{"formula": "CuInS2", "sg": "R3m", "xc": "PET-OMAD-S (machine-learned potential)", "average volume per atom [Å³/atom]": 20.7, "measured": "CuInS2 (I-42d): volume = 21.04 Å³/atom (diffraction)"}
{"formula": "Cs2Na3LiF6", "sg": "C2", "xc": "BLYP", "remark": "doubtful: it includes the strain energy of another functional's geometry", "formation energy [eV per atom]": -2.81}
{"formula": "HfSnO4", "sg": "I-4m2", "xc": "HSE06+BSE", "exciton binding energy (lowest direct state) [eV]": 0.567, "lowest optically allowed excitonic transition energy [eV]": 4.631, "refractive index n at 589 nm with electron-hole interaction": 2.012}
{"formula": "Cd2Sn2As2BiSb", "sg": "C2", "case": "pressure: 1 GPa", "xc": "r2SCAN", "lattice constant a [Å]": 14.10, "unit cell dimension b [Å]": 6.248, "length of lattice vector c [Å]": 6.419, "ρ_calc [g cm⁻³]": 6.212, "nearest-neighbor distance averaged over all atoms [Å]": 2.691, "shortest Sn nearest-neighbour distance [Å]": 2.652}
{"formula": "BaAu2Sn2", "sg": "I4/mmm", "xc": "HSE06", "formation energy [eV per atom]": -0.57}
{"formula": "Ag4Zn2Si2Se3S5", "sg": "P1", "case": "+4.5% [100] uniaxial strain", "xc": "r2SCAN", "strain-induced change in total energy [meV/atom]": 11.26, "applied uniaxial stress (σ > 0 for tension) [GPa]": 3.685}
{"formula": "SrNiCl6", "sg": "R-3m", "xc": "LDA", "stiffness matrix element C44 [GPa]": 27.49, "Poisson's ratio (Voigt–Reuss–Hill average)": 0.312, "polycrystalline longitudinal elastic wave velocity vl [km/s]": 4.115, "polycrystalline transverse sound velocity [km/s]": 2.150, "elastic-constant Debye temperature TD [K]": 259.0}
{"formula": "TiTaNbIr", "sg": "F-43m", "case": "(001) in-plane biaxial strain of -1.5%", "xc": "r2SCAN+SOC", "average DOS within approximately ±0.2 eV of the Fermi level [states/eV per atom]": 0.698, "average Fermi velocity [10⁵ m/s]": 3.675, "strain-induced change in total energy [meV/atom]": 8.518, "mean in-plane stress (negative in compression) [GPa]": -5.758}
{"formula": "Cd4MgSeTe4", "sg": "R3m", "xc": "PET-OMat-S (machine-learned potential)", "stiffness matrix element C44 [GPa]": 10.92, "Poisson's ratio (Voigt–Reuss–Hill average)": 0.341, "polycrystalline longitudinal elastic wave velocity vl [km/s]": 3.228, "polycrystalline transverse sound velocity [km/s]": 1.586, "elastic-constant Debye temperature TD [K]": 162.6}
{"formula": "YPb2SbO6", "sg": "C2/m", "xc": "r2SCAN+SOC", "average volume per atom [Å³/atom]": 14.3, "measured": "YPb2SbO6 (C2/c): volume = 14.33 Å³/atom (300 K, diffraction)"}
{"formula": "Ni2ZnGe", "sg": "P4/mmm", "xc": "PBEsol", "formation energy [eV per atom]": -0.27}
{"formula": "Li5AgCu4", "sg": "Cmmm", "xc": "MACE-MPA-0 (machine-learned potential)", "average volume per atom [Å³/atom]": 14.3}
{"formula": "LaTi2PdAu", "sg": "I4mm", "case": "in the LaTi2PdRh lattice", "xc": "r2SCAN", "nearest-neighbor distance averaged over all atoms [Å]": 2.697, "Au-site bond length averaged over the 5 nearest neighbours [Å]": 2.615}
{"formula": "HfZrPtSe6", "sg": "P3m1", "case": "+0.5% biaxial strain in the (0001) plane", "xc": "optPBE-vdW", "strain-induced change in total energy [meV/atom]": 0.506, "mean in-plane stress (negative in compression) [GPa]": 0.664}
{"formula": "In3Al3P2Sb4", "sg": "P3m1", "xc": "HSE06", "average volume per atom [Å³/atom]": 28.9}
{"formula": "Ca2CdO3", "sg": "P-3m1", "xc": "PBEsol", "static k value": 16.4}
{"formula": "Ag3TiRh4", "sg": "P4/mmm", "xc": "vdW-DF", "average DOS within approximately ±0.2 eV of the Fermi level [states/eV per atom]": 1.299}
{"formula": "MnCo", "sg": "Pmmn", "case": "in the MnIr lattice", "xc": "r2SCAN", "net spin moment [μB/atom]": 0.76}
{"formula": "MgTiCuIn", "sg": "P4mm", "xc": "SG4", "formation energy [eV per atom]": -0.11}
{"formula": "CoNiSi2", "sg": "P4mm", "xc": "PBEsol", "product of resistivity and electron mean free path in the ab plane [10⁻¹⁶ Ω m²]": 13.39, "ρλ product along [001] [10⁻¹⁶ Ω m²]": 11.64}
{"formula": "Na2MgC2O6", "sg": "R-3m", "xc": "MACE-MPA-0 (machine-learned potential)", "formation energy [eV per atom]": -2.03}
{"formula": "NaRhSe2", "sg": "R-3m", "xc": "PBEsol", "elastic-constant Debye temperature TD [K]": 266.4}
{"formula": "wolframite-type MgWO4", "sg": "P2/c", "case": "-2% biaxial strain in the (001) plane", "xc": "PBEsol", "strain-induced change in total energy [meV/atom]": 7.345, "mean in-plane stress (negative in compression) [GPa]": -5.575}
{"formula": "SrMoAsO6", "sg": "P312", "xc": "vdW-DF2", "average DOS within approximately ±0.2 eV of the Fermi level [states/eV per atom]": 0.306}
{"formula": "ordered Ba0.25Sr0.75S", "sg": "P4/mmm", "case": "pressure: 2 GPa", "xc": "MACE-MPA-0 (machine-learned potential)", "average volume per atom [Å³/atom]": 28.3}
{"formula": "BaSrPtBr", "sg": "P21/m", "case": "on the lattice of BaSrPtI", "xc": "PBEsol", "average DOS within approximately ±0.2 eV of the Fermi level [states/eV per atom]": 0.394}
{"formula": "LaTiO", "sg": "P4/nmm", "xc": "HSE06", "lowest zone-center optical phonon frequency (negative if imaginary) [cm^-1]": 95.38}
{"formula": "AgGaSTe", "sg": "I212121", "xc": "PBEsol", "me* [m_e]": 0.08}
{"formula": "ScAgSSe", "sg": "Cm", "xc": "r2SCAN", "formation energy [eV per atom]": -1.35}
{"formula": "Ga2GeTe", "sg": "I-42d", "case": "(001) in-plane biaxial strain of +3%", "xc": "HSE06", "computed band gap Eg [eV]": 0.62}
{"formula": "PdCu2Al3", "sg": "P4/mmm", "xc": "PBEsol", "remark": "without LO-TO splitting", "highest-frequency Γ mode without LO–TO splitting [cm^-1]": 335}
{"formula": "CuGa3As2Te2", "sg": "P-4m2", "xc": "r2SCAN", "average volume per atom [Å³/atom]": 25.0}